Mo$_{3}$N (space group P6$_{3}$22); PET-OMat-S (machine-learned potential); volume: 13 Å³ per atom
Al$_{5}$N$_{2}$As$_{3}$ (space group R3m); r²SCAN; volume: 17 Å³ per atom
MgCuCd$_{2}$Se$_{4}$ (space group I$\bar{4}$2m); HSE06; volume: 26 Å³ per atom
GaAl$_{2}$N$_{3}$ (space group I4/mmm), (001)-plane biaxial strain: -0.8%; PET-OMat-S (machine-learned potential); volume: 9 Å³ per atom
γ-CuBr; PET-MAD-S 1.6 (machine-learned potential); volume: 23 Å³ per atom [expt.: volume 23.03 Å³/atom (diffraction)]
BaSr$_{2}$La$_{3}$N$_{3}$O$_{3}$ (space group Cm); PBEsol (remark: doubtful: it relaxed to a cell whose proportions differ from the given one's by over 8%); volume: 18 Å³ per atom
AuAlS2 (space group R-3m); WC; volume: 19 Å³ per atom
Ag$_{3}$Cu (space group P6$_{3}$/mmc); SOGGA; volume: 15 Å³ per atom
ordered In$_{0.8}$Ga$_{0.2}$P$_{0.4}$Sb$_{0.6}$ (space group R3m), (0001)-plane biaxial strain: +2%; SevenNet-l3i5+D3(BJ) (machine-learned potential); volume: 31 Å³ per atom
MgGe$_{2}$S$_{2}$Se (space group Immm); HSE06; volume: 20 Å³ per atom
WC-type ZrTe, uniaxial [11$\bar{2}$0] strain of +1.5%; WC; volume: 24 Å³ per atom [expt.: unstrained ZrTe (P-6m2): volume 23.68 Å³/atom (diffraction)]
fluorite-type PtSn2 (space group Fm-3m); MACE-MPA-0 (machine-learned potential); volume: 24 Å³ per atom [expt.: volume 22.19 Å³/atom (diffraction)]
ordered InP$_{0.5}$As$_{0.25}$Sb$_{0.25}$ (space group P3m1), P = 2 GPa; GFN1-xTB (tight binding); volume: 28 Å³ per atom
Hf$_{2}$FeCu (space group Fm$\bar{3}$m); PBEsol; volume: 16 Å³ per atom
L12 CrPd$_{3}$; PET-OMat-S (machine-learned potential); volume: 15 Å³ per atom
La$_{6}$Al$_{3}$Ga$_{2}$Ge (space group C2); PBEsol; volume: 27 Å³ per atom